MgZnTe2 (space group R3m), Li_Zn, 1 in 7 by PBEsol -> cell parameter a 4.400 Å, c lattice constant 21.97 Å, average distance from the impurity site to the 4 nearest atoms 2.732 Å, ΔV_atom/V_atom 0.237 %
CdZnSSe (space group P3m1), (11-20) surface plane, 8.0 Å film by PET-OMat-S (machine-learned potential) -> surface energy 0.16 J/m^2
selenium monosulfide (space group C2) by MACE-MPA-0+D3(BJ) (machine-learned potential) (remark: doubtful: it relaxed to a cell whose proportions differ from the given one's by over 8%) -> θD from elastic constants 152.8 K
L12 Fe3Pd (space group Pm-3m), (111) surface, 8.6 Å film by r²SCAN -> work function 4.75 eV
Nb4AsN3 (space group C2) by r²SCAN -> mass per unit volume 8.008 g cm⁻³, mean distance to the closest neighbouring atom 2.275 Å, cell parameter a 4.303 Å, unit-cell parameter b 10.91 Å, c lattice constant 4.320 Å, lattice angle β of the conventional cell 92.31 degrees
NbW2MoS8 (space group Pmm2), Mo_W⁰ (site 2 of 2), 24-atom cell by GFN1-xTB (tight binding) -> DOS within ~0.4 eV of EF 0.321 states/eV per atom
Mg2In4SbAs (space group Cc) by PBEsol -> V/N 24.6 Å^3/atom
Mo2Se3Te (space group P3m1), Cl_Se (site 1 of 6), 5.56% Cl by HSE06 (remark: doubtful: the moment doesn't fit the electron count, so bands are partly filled on this k-mesh) -> calculated widest band gap in the vicinity of the Fermi level 0.799 eV, calculated HOMO-LUMO gap 0.000 eV, net spin magnetic moment per cell 0.503 μB, maximum spin magnetic moment on a single atom 0.078 μB; vs measured: Mo2Se3Te (alloy, P63/mmc): optical gap = 1.42 eV (1 layer, photoluminescence peak)